Calculated properties

When W3I7 (P21/c) is calculated with DFT (r2SCAN), the volume per atom is 40.2 A^3/atom. We ran DFT (r2SCAN) on SnB2O3F2 (No. 157) and found that its bulk modulus is 65 GPa. We ran DFT (PBEsol) on Ti3GeN2 (No. 194) and found that its shear modulus of elasticity is 127 GPa and its Young's modulus (Y) is 317 GPa. When Ni5Pt (No. 65) is calculated with DFT (r2SCAN), the net spin moment is 0.71 μB/atom. We ran DFT (r2SCAN) on TaNi2 (No. 139) and found that its shear modulus of elasticity is 86 GPa and its Young's modulus (Y) is 231 GPa. When the (110) surface of Rb3CoF6 (rubidium hexafluorocobaltate(III)) (No. 225) is calculated with r2SCAN+rVV10 (remark: the crystal distorts in a learned potential), the VBM depth below vacuum (semi-local functional) is 5.75 eV and the electron affinity χ from a semilocal functional is 2.99 eV. When Bi4As2S3 (C2/m) is calculated with HSE06 with spin-orbit coupling, the theoretical band gap is 0.00 eV. We ran r2SCAN+rVV10 on LiMg2GaTe4 (No. 121) and found that its static permittivity ε_s in the screened Coulomb potential of a point charge is 8.0. We ran optB86b-vdW on rhombohedral cadmium titanate and found that its net spin moment is 0.00 μB/atom. When Sc2TeS (No. 160) is calculated with DFT (r2SCAN), the specific surface energy of the easiest face in its most favourable termination is 0.91 J m⁻² and the electron work function for the energetically most favorable surface orientation and termination is 3.74 eV. When ZrCo3B2 (No. 191) is calculated with DFT (r2SCAN), the volume per atom is 10.2 A^3/atom. Measurements on it find a volume of 10.39 Å³/atom (diffraction). When PtSe (P42/mmc) is calculated with DD-RSH-CAM with spin-orbit coupling, the theoretical excess of the smallest direct bandgap over the fundamental bandgap at the DD-RSH-CAM level is 0.18 eV.